orthorhombic Cu₅Ni (space group Cmmm), 10 GPa by DFT-r2SCAN => lattice constant a 3.516 Å, lattice constant b 10.45 Å, lattice constant c 3.486 Å, density 9.763 g/cm³, mean distance to the nearest neighbour 2.457 Å, shortest distance from Ni to its first shell of neighbours 2.456 Å
orthorhombic B₂GeMn₂ (space group Cmmm) by DFT-PBEsol => lattice constant a 2.961 Å, lattice constant b 10.86 Å, lattice constant c 2.814 Å, density 7.492 g/cm³, mean distance to the nearest neighbour 1.996 Å
monoclinic AsBa₂Ge₂P₃ (space group C2) by DFT-HSE06 => lattice constant a 10.77 Å, lattice constant b 7.217 Å, lattice constant c 7.274 Å, density 4.612 g/cm³, mean distance to the nearest neighbour 2.560 Å, β of the conventional cell 131.5 °
orthorhombic Se₄SnTa₂ (space group Imm2), +3.6% (100) biaxial strain by DFT-r2SCAN => lattice constant a 3.422 Å, lattice constant b 16.58 Å, lattice constant c 6.287 Å, density 7.415 g/cm³, mean distance to the nearest neighbour 2.643 Å, shortest distance from Sn to its first shell of neighbours 2.899 Å
monoclinic S₅TaW (space group C2/c), 4.5 GPa by DFT-r2SCAN => lattice constant a 9.927 Å, lattice constant b 7.276 Å, lattice constant c 8.583 Å, density 6.079 g/cm³, mean distance to the nearest neighbour 2.315 Å, shortest distance from S to its first shell of neighbours 2.286 Å
Nb3S2 (space group I4/mmm) by r2SCAN+rVV10 => lattice constant a 3.339 Å, lattice constant c 15.51 Å, density 6.582 g/cm³, mean distance to the nearest neighbour 2.567 Å
orthorhombic Ag₂BaCu₂EuGe₄ (space group C222), -1% strain applied along the [001] axis by DFT-PBEsol => lattice constant a 6.157 Å, lattice constant b 10.46 Å, lattice constant c 6.106 Å, density 7.794 g/cm³, mean distance to the nearest neighbour 2.685 Å, shortest distance from Ge to its first shell of neighbours 2.497 Å
Ba2GeSe4 (space group P21/m), +2% biaxial strain in the (100) plane by DFT-r2SCAN => lattice constant a 6.966 Å, lattice constant b 7.282 Å, lattice constant c 9.385 Å, density 4.911 g/cm³, mean distance to the nearest neighbour 2.623 Å, shortest distance from Ge to its first shell of neighbours 2.349 Å [lab value: Ba2GeSe4 (P21/m): a = 6.996, b = 7.094, c = 9.174 Å (diffraction structure determination, on the paper's own axes)]
orthorhombic carbon dioxide (space group Pnma), 3 GPa by HSE06+D3 => lattice constant a 8.619 Å, lattice constant b 4.897 Å, lattice constant c 3.508 Å, density 1.974 g/cm³, mean distance to the nearest neighbour 1.161 Å, shortest distance from O to its first shell of neighbours 1.161 Å [lab value: CO2 (solid, Pa-3) at ambient pressure: density 1.56 g/cm³ (solid)]
rhombohedral CoFe₄In₂ (space group R-3m), +0.75% strain applied along the [0001] axis by DFT-PBEsol => lattice constant a 4.199 Å, lattice constant c 18.44 Å, density 9.056 g/cm³, mean distance to the nearest neighbour 2.455 Å, shortest distance from Co to its first shell of neighbours 2.516 Å, longest distance from Co to its first shell of neighbours 2.612 Å
orthorhombic hafnium pentatelluride (space group Cmcm), +3% strain applied along the [001] axis by r2SCAN+D3(BJ) => lattice constant a 3.952 Å, lattice constant c 14.07 Å, density 6.636 g/cm³, mean distance to the nearest neighbour 2.882 Å, shortest distance from Te to its first shell of neighbours 2.755 Å, longest distance from Te to its first shell of neighbours 3.689 Å [lab value: HfTe5 (Cmcm): a = 3.964, b = 14.443, c = 13.684 Å (10 K, powder diffraction, on the paper's own axes); unstrained HfTe5 (Cmcm): density 6.806 g/cm³ (298 K, pycnometry)]
trigonal Ca₂Cl₆Pb (space group P-31m), -1.5% (0001) biaxial strain by HSE06+D3 => lattice constant a 7.150 Å, lattice constant c 5.980 Å, density 3.136 g/cm³, mean distance to the nearest neighbour 2.759 Å, shortest distance from Ca to its first shell of neighbours 2.744 Å, longest distance from Ca to its first shell of neighbours 2.744 Å
α-Fe2O3 (space group R-3c), at 2.5 GPa by DFT-r2SCAN (remark: doubtful: the run may have ended in a false, metastable or unconverged electronic or spin state) => lattice constant a 4.777 Å, lattice constant c 13.11 Å, density 6.143 g/cm³, mean distance to the nearest neighbour 1.886 Å, shortest distance from O to its first shell of neighbours 1.886 Å, longest distance from O to its first shell of neighbours 1.952 Å [lab value: Fe2O3 (hematite, R-3c) at ambient pressure: a = 5.035 Å, density 5200 kg/m³, or 5.2 g/cm³ (293 K)]
GeSn2Zn3O6 (space group P4mm), at 2 GPa by r2SCAN+rVV10 => lattice constant a 3.792 Å, lattice constant c 11.58 Å, density 6.005 g/cm³, mean distance to the nearest neighbour 2.033 Å, shortest distance from Ge to its first shell of neighbours 2.101 Å, longest distance from Ge to its first shell of neighbours 2.101 Å
tetragonal PSc₅Se₄ (space group I4/m), 8 GPa by DFT-r2SCAN => lattice constant a 8.400 Å, lattice constant c 5.299 Å, density 5.078 g/cm³, mean distance to the nearest neighbour 2.574 Å, shortest distance from P to its first shell of neighbours 2.493 Å, longest distance from P to its first shell of neighbours 2.649 Å
orthorhombic NbPd₄Ta (space group Cmmm), -2% (001) biaxial strain by DFT-r2SCAN => lattice constant a 4.657 Å, lattice constant b 8.249 Å, lattice constant c 4.818 Å, density 12.55 g/cm³, mean distance to the nearest neighbour 2.693 Å, shortest distance from Nb to its first shell of neighbours 2.692 Å